Calculated properties

DFT (r2SCAN) gives BaIr<sub>2</sub>Si<sub>9</sub>(010) surface [C2/c, No. 15] (half a plane of Si termination above Ba, from the bulk band edges) an ionization energy of 4.78 eV.
Measurements on MoO3 (Pnma) find an ionisation energy of 9.5 eV. hybrid DFT (HSE06) predicts that the (010) facet of MoO<sub>3</sub> (molybdenum trioxide) [Pc, No. 7] (O termination above MoO, from the bulk band edges) has an ionization energy of 9.49 eV.
DFT (r2SCAN) predicts that the (100) facet of Sc<sub>2</sub>(SeO<sub>3</sub>)(SeO<sub>4</sub>)(TeO<sub>3</sub>) [P2<sub>1</sub>/c, No. 14] (half a plane of O termination above half a plane of O and Te, from the bulk band edges) has an ionization energy of 7.45 eV.
hybrid DFT (HSE06) predicts that Ag<sub>3</sub>Cu<sub>3</sub>P<sub>2</sub>S<sub>8</sub>(01-1) surface [P1, No. 1] (Ag termination above S, from the bulk band edges) has an ionization energy of 5.89 eV.
DFT (r2SCAN) predicts that K<sub>3</sub>ZnH<sub>5</sub>(110) surface [I4/mcm, No. 140] (K termination above 2 H, from the bulk band edges) has an ionization energy of 3.75 eV.
hybrid DFT (HSE06) predicts that Bi<sub>2</sub>NiGaO<sub>6</sub>(0001) surface [R3, No. 146] (Bi termination above 3 O, from the bulk band edges) has an ionization energy of 4.58 eV.
hybrid DFT (HSE06) gives the (101) surface of LaCuMgSe3 [P21/m] (ending in Se over Mg, from the bulk band edges) an ionization energy of 5.63 eV.
DFT (r2SCAN) gives Ba<sub>3</sub>ZnO<sub>4</sub>(10-11) surface [R-3c, No. 167] (half a plane of O termination above Ba, from the bulk band edges) an ionization energy of 4.01 eV.
DFT (r2SCAN) predicts that the (101) surface of ZrSiO4 [I41/amd] (ending in Zr over 2 O, from the bulk band edges) has an ionization energy of 6.27 eV.
hybrid DFT (HSE06) gives Hg<sub>2</sub>CdS<sub>3</sub>(010) surface [Cc, No. 9] (HgCdS<sub>2</sub> termination above HgCdS<sub>2</sub>, from the bulk band edges) an ionization energy of 6.34 eV.
r2SCAN+rVV10 gives MgSnAsP(010) surface [Cc, No. 9] (Mg termination above SnAsP, from the bulk band edges) an ionization energy of 5.44 eV.
hybrid DFT (HSE06) gives the (111) facet of Ni<sub>2</sub>FeO<sub>2</sub>(BO<sub>3</sub>) [Pbam, No. 55] (FeO (out of FeO<sub>2</sub>B) termination above O, OB (out of FeO<sub>2</sub>B) and Ni<sub>2</sub>O<sub>4</sub>, from the bulk band edges) an ionization energy of 6.28 eV.
hybrid DFT (HSE06) gives CuInTeS(010) surface [Cc, No. 9] (InTe termination above S, from the bulk band edges) an ionization energy of 5.37 eV.
Experiment gives SrSnO3 (Pnma) an ionisation energy of 7.923 eV (film, 11 nm, in situ UPS). hybrid DFT (HSE06) predicts that the (100) surface of cubic SrSnO3 [Pm-3m] (ending in SrO over SnO2, from the bulk band edges) has an ionization energy of 5.46 eV.
r2SCAN+U gives CaTiF<sub>5</sub>(110) surface [C2/c, No. 15] (F termination above F and F, from the bulk band edges) an ionization energy of 7.02 eV.
DFT (r2SCAN) gives the (10-11) surface of Ba3MgPtO6 [R-3c] (ending in Ba over O, from the bulk band edges) an ionization energy of 3.76 eV.
r2SCAN+U predicts that MgFe(CO<sub>3</sub>)<sub>2</sub>(10-2) surface [P-1, No. 2] (2 O termination above MgFeC<sub>2</sub>O<sub>2</sub>, from the bulk band edges) has an ionization energy of 5.88 eV.
hybrid DFT (HSE06) predicts that Zn<sub>4</sub>(P<sub>2</sub>S<sub>6</sub>)<sub>3</sub>(111) surface [C2/m, No. 12] (half a plane of S termination above S (out of ZnS), Zn (out of ZnS), PS, half a plane of S and S, from the bulk band edges) has an ionization energy of 6.50 eV.
DFT (r2SCAN) predicts that K<sub>4</sub>Nb<sub>2</sub>Si<sub>8</sub>O<sub>23</sub>(110) surface [P-1, No. 2] (O termination above K, KO, Si and O, from the bulk band edges) has an ionization energy of 6.72 eV.
DFT (r2SCAN) gives the (100) surface of Ga2Ge2O7 [P21/c] (ending in O over Ga, from the bulk band edges) an ionization energy of 8.97 eV.
hybrid DFT (HSE06) predicts that Mg<sub>2</sub>B<sub>24</sub>C(001) surface [P-4n2, No. 118] (half a plane of B termination above Mg, from the bulk band edges) has an ionization energy of 5.48 eV.
r2SCAN+U predicts that IrV<sub>3</sub>O<sub>9</sub>(100) surface [C2/c, No. 15] (half a plane of Ir termination above O, from the bulk band edges) has an ionization energy of 6.67 eV.
DFT (r2SCAN) gives Ba<sub>6</sub>SrZr(BO<sub>3</sub>)<sub>6</sub>(10-11) surface [R-3, No. 148] (Ba termination above 2 O, from the bulk band edges) an ionization energy of 4.14 eV.
hybrid DFT (HSE06) predicts that NbVO<sub>5</sub>(101) surface [Pnma, No. 62] (half a plane of O termination above Nb, from the bulk band edges) has an ionization energy of 9.61 eV.